lisitsynite (KSi2BO6): calculated and measured properties

Volume. Calculations give 12.34 Å³/atom with PET-OMat-S+D3(BJ) (machine-learned potential), 12.09 Å³/atom with r²SCAN+D3(BJ)-ATM, 11.94 Å³/atom with PET-OMAD-S+D3(BJ) (machine-learned potential), 12.24 Å³/atom with r2SCAN meta-GGA and 12.29 Å³/atom with DFT (PBEsol). In the lab it is 12.23 Å³/atom (diffraction).